DFT results

crystal, symmetry, case, functional, remark, result, observed
O6Sc5(10-1) surface, "C2/m, no. 12", -, r2SCAN+rVV10, -, surface energy γ 1.3 J/m^2, -
Hf12N7Ti, "R-3, no. 148", -, DFT (r2SCAN), -, lowest optical phonon frequency ω_opt(Γ) 92 cm-1; highest Γ-point phonon frequency without LO–TO splitting 584 cm-1, -
As3CsPd5, "Cmcm, no. 63", interstitial H (H_i), DFT (r2SCAN), in a cell of 36 atoms, binding energy of a single interstitial H atom -0.16 eV; ΔV on adding one H atom 4.0 Å³, -
CdBeTe2, Pna21, -, DD-RSH-CAM with spin-orbit coupling, -, theoretical excess of the smallest direct bandgap over the fundamental bandgap at the DD-RSH-CAM level 0.00 eV, -
AuO2Tl, "R-3m, no. 166", -, r2SCAN+rVV10, -, bulk modulus 116 GPa, -
Fe2Pt, I4/mmm, face: (0 0 1), DFT (r2SCAN), -, weighted surface energy γ̄ (Wulff shape) 1.95 J/m^2; Wulff shape flatness 1; elongation of the equilibrium crystal shape 1.039; ECS sphericity 0.94; E_f of a 5 nm nanoparticle 0.004 eV atom⁻¹; A({001})/A_total from the Wulff construction 3 %, -
Al17N3O21, "P1, no. 1", -, DFT (r2SCAN), -, volumetric mass density 3.70 g cm⁻³; signed distance to the hull of all other phases (positive above) 52 meV/atom; cohesive energy of the solid 6.31 eV atom⁻¹, -
(NH4)2PtCl6, Fm-3m, (111) surface, r2SCAN+rVV10, -, surface energy γ 0.2 J/m^2, -
B2BaNa4O30Si10Ti2, "P-1, no. 2", -, DFT (r2SCAN), -, net spin moment 0.0 μ_B/atom, -
Zn2Al2S5, C2, -, DD-RSH-CAM with spin-orbit coupling, -, theoretical E_gap 4.6 eV, -
AgCuHgS4Si, "Pc, no. 7", without spin polarization, r2SCAN+rVV10, -, ΔEf -0.5 eV atom⁻¹, -
W2Mo3Si3, Ibam, -, DFT (PBEsol), -, bulk modulus 269 GPa, -
Ag16Be7CdGe8S32, "I-4, no. 82", -, r2SCANh, -, volume 20 Å³/atom, -
HfOZr4(010) surface, "C2/c, no. 15", -, r2SCAN+rVV10, -, WF 3.8 eV, -
AlB2O6Sc, "R-3, no. 148", -, r2SCAN+rVV10, -, net spin moment 0.0 μ_B/atom, -
Cu2GeO3, "Cc, no. 9", interstitial Ag (Ag_i), "r2SCAN, against HSE06's band edges", -, donor level below the CBM 0.65 eV; EA − EV 0.90 eV; depth of the deepest CTL from the closest band edge 0.65 eV, -
BrClF2Pb2, "P4mm, no. 99", -, r2SCAN with spin-orbit coupling, -, r2SCAN spin splitting at the valence band maximum 81 meV; r2SCAN k-linear spin-splitting coefficient at the VBM 0.28 eV Å; Rashba contribution to the spin texture at the valence band edge (r2SCAN) 73 %; fraction of the valence-band-edge spin texture along a single axis (r2SCAN) 95 %; r²SCAN-calculated overall uniaxial share of spin polarisation at the valence band edge 50 %, -
BLaNi4, "P6/mmm, no. 191", -, r2SCAN+rVV10, -, elastic shear modulus 74 GPa; elastic modulus 193 GPa, -
Mg4Te3Se, P-4m2, -, DD-r2SCANH with spin-orbit coupling, -, excess of the smallest direct bandgap over the fundamental bandgap at the DD-r2SCANH level 0.00 eV, -
As16Cd3FeIn8Sn4, "I-4m2, no. 119", -, r2SCAN+rVV10, -, volume 28 Å³/atom, -
Sn3Y5, "P6_3/mcm, no. 193", without spin polarization, r2SCAN+rVV10, -, volume 28 Å³/atom, Sn3Y5 (P63/mcm): volume 28.03 Å³/atom (diffraction)
Cu9NdSn4(001) surface, "I4/mcm, no. 140", -, DFT (r2SCAN), -, surface energy γ 0.9 J/m^2, -
O9Sr2Ta5(201) surface, "P4/mmm, no. 123", -, DFT (r2SCAN), -, surface energy γ 1.5 J/m^2, -
AgPS, "Pnma, no. 62", -, hybrid DFT (HSE06), -, theoretical direct band gap 1.05 eV, -
Cu3Sb4Tm3, "I-43d, no. 220", -, "G0W0 from r2SCAN, before the exciton", 4f levels left out, one-shot GW bandgap before subtracting the exciton binding energy 0.79 eV, -
O9V3Zr(010) surface, "Cc, no. 9", -, r2SCAN+U, -, E_ads(H) on an anion -0.65 eV, -
Li2Mn2C12O12·2H2O, "P2_1/c, no. 14", -, DFT (r2SCAN), -, volume 11 Å³/atom, -
Pd2Pt3Sr(0001) surface, "P6/mmm, no. 191", -, DFT (PBEsol), -, surface energy γ 1.8 J/m^2, -
ordered In0.5Al0.5N, "Pna2_1, no. 33", -, DD-RSH-CAM with spin-orbit coupling, -, theoretical excess of the smallest direct bandgap over the fundamental bandgap at the DD-RSH-CAM level 0.00 eV, -
BaO11Ti5(001) surface, "P2_1/c, no. 14", -, r2SCAN+rVV10, perhaps lowered by a distortion, surface energy γ 1.1 J/m^2, -
C4N6, "Cmce, no. 64", substitutional S on the N site (SN), the study of a defect in HSE06 (in r2SCAN+rVV10's lattice), -, "donor ionisation energy EC − ED calculated with HSE06 2.61 eV; HSE06 ionization energy of the deepest defect level, measured from the nearer band edge 0.38 eV", -
BiS6Y3, "P2_1/m, no. 11", -, r2SCAN+rVV10, -, hole polaron level above the VBM 1.18 eV; self-trapped hole (STH) binding energy 0.30 eV, -